Q: What does PBEsol give for the point defect Cᵢ⁰ in Ti₂In (P6₃/mmc) (36-atom cell, chemical potentials of the pure elements) (remark: doubtful: the cell, or its vacuum, may be too small for this result)?
A: The defect formation energy is -0.7 eV.

Task: estimate the r2SCAN+rVV10 result for a freestanding sheet of ordered WSe₀.₅Te₁.₅ (P2/m) (layer number N = 1).
Answer: hole eff. mass (directional harmonic avg.) 0.425 mₑ

Task: estimate the HSE06 result for K₂NaYI₆ (R3).
Answer: cell length a 8.470 angstrom and cell length c 21.46 angstrom

Task: estimate the r2SCAN result for a (100) slab of CrFe₂Rh (I4/mmm) (film thickness 5.4 Å) (remark: doubtful).
Answer: net magnetization 2.2 μB/atom

Task: estimate the rev-vdW-DF2 result for NbTe5 (Cmcm).
Answer: density of electronic states g(E) within roughly 0.4 eV on either side of the Fermi level 0.472 states/eV per atom

Task: estimate the PBEsol result for TbTi₂Ga₄ (I4/mmm).
Answer: density of electronic states g(E) within roughly 0.2 eV on either side of the Fermi level 1.710 states/eV per atom, electron spin polarization in an energy window around E_F -53.42 % and largest on-site spin moment 5.939 μ_B

Task: estimate the OFR2 result for Y5Rh2Pt (Fmmm).
Answer: density of electronic states g(E) within roughly 0.4 eV on either side of the Fermi level 0.827 states/eV per atom

Q: What does r2SCAN give for ErAgTe₂ (P4̄2₁m)?
A: The formation energy is -1.1 eV atom⁻¹.

Q: What does Hartree-Fock give for the point defect Ag(Pd) in La₂Pd₂O₅ (P4₂/m) (1 out of 8)?
A: The net spin magnetization integrated over the cell is 1 μ_B and the largest on-site spin moment is 0.716 μ_B.

Task: estimate the PBEsol result for Ce2AuP2O (C2/m).
Answer: cell length a 14.86 angstrom, cell parameter along the b axis 4.128 angstrom, cell length c 9.685 angstrom, calculated density 8.127 g/cc, mean distance to the closest neighbouring atom 2.324 angstrom and angle between the a and c axes of the conventional cell 130.2 degrees
In experiments on Ce2AuP2O (C2/m), a = 15.152, b = 4.246, c = 9.992 Å (293 K, X-ray diffraction, on the paper's own axes).

Q: What does PBEsol give for a (110) film of YInBi2 (about 9 Å thick, with Lu for the outermost Y)?
A: The mean distance to the closest neighbouring atom is 3.154 angstrom, the distance between the outermost atomic planes is 6.030 angstrom and the separation between a replacement atom and the closest atom in the rest of the thin film is 3.130 angstrom.

Q: What does PBEsol give for Nb6AsPS12 (Pm) (remark: doubtful: the cell and its end members may not have kept one structure)?
A: The excess enthalpy over a mechanical mixture of P21/m Nb₃AsS₆ and P21/m Nb₃PS₆ is 0.508 meV/atom.

Task: estimate the PET-OMat-S (machine-learned potential) result for the (11-20) surface of CdHgZn3Te5 (R3m) (4.4 Å film).
Answer: surface energy per unit area 0.1 J/m2

Task: estimate the HSE06 result for a neutral Cl vacancy (next to 1 Mn) in NaTl2MnCl6 (I4/m) (30-atom cell).
Answer: calculated max. energy gap near E_F 1.865 eV, calculated energy gap between occupied and unoccupied states 0.954 eV, net spin magnetization integrated over the cell 13 μ_B and largest on-site spin moment 4.487 μ_B

Q: What does r2SCAN give for the point defect Srᵢ⁰ in SrHf₃N₄ (P6₃/mmc) (48-atom cell, chemical potentials of the pure elements)?
A: The defect formation energy is 10.0 eV.

Task: estimate the HSE06 result for a (112̄0) slab of ordered ZnSe₀.₆Te₀.₄ (R3m) (film thickness 4.1 Å).
Answer: mean distance to the closest neighbouring atom 2.444 angstrom, geometric slab thickness excluding atomic radii 2.826 angstrom and shortest interatomic distance 2.380 angstrom

Q: What does PET-OMat-S (machine-learned potential) give for a (010) slab of Pd₅Au (C2/m) (film thickness 4.1 Å)?
A: The surface energy per unit area is 1.5 J/m2.

Q: What does PET-OMAD-S (machine-learned potential) give for the point defect B(N) in delta-WN (1 out of 18)?
A: The substitutional energy is -0.8 eV.

Q: What does PBEsol give for the (010) surface of In2Ga2N3As (Cm) (5.1 Å film)?
A: The calculated band gap is 0.5 eV.

Q: What does HSE06 give for a (100) slab of Ba₂SrAg (Pnma) (film thickness 8.5 Å)?
A: The density of electronic states g(E) within roughly 0.2 eV on either side of the Fermi level is 1.025 states/eV per atom.

Task: estimate the r2SCAN result for the point defect Hg(Zn) (site 1 of 3) in 6H-ZnS (P6₃mc) (1 out of 24).
Answer: cell length a 3.824 angstrom, cell length c 18.77 angstrom, ⟨d⟩ from the doped site to its 4 NNs 2.508 angstrom and lattice volume change on a per-atom basis 1.210 %

Q: What does r2SCAN give for the point defect v(Si)⁰ in SrAl₃Si (I4mm) (supercell size: 45 atoms)?
A: The average outward displacement of the defect's nearest neighbors is -0.198 angstrom and the largest host-atom relaxation distance is 0.240 angstrom.

Task: estimate the PBEsol result for the point defect Va(Si)⁰ (site 3 of 3) in VNi₂Si₃ (P4̄m2) (supercell size: 24 atoms).
Answer: density of electronic states g(E) within roughly 0.4 eV on either side of the Fermi level 0.629 states/eV per atom, electron spin polarization in an energy window around E_F 4.00 %, net spin magnetization integrated over the cell 0.790 μ_B and largest on-site spin moment 0.351 μ_B

Task: estimate the r2SCAN result for Ca₃Ir₄Si₄ (I4̄2m).
Answer: density of electronic states g(E) within roughly 0.4 eV on either side of the Fermi level 0.375 states/eV per atom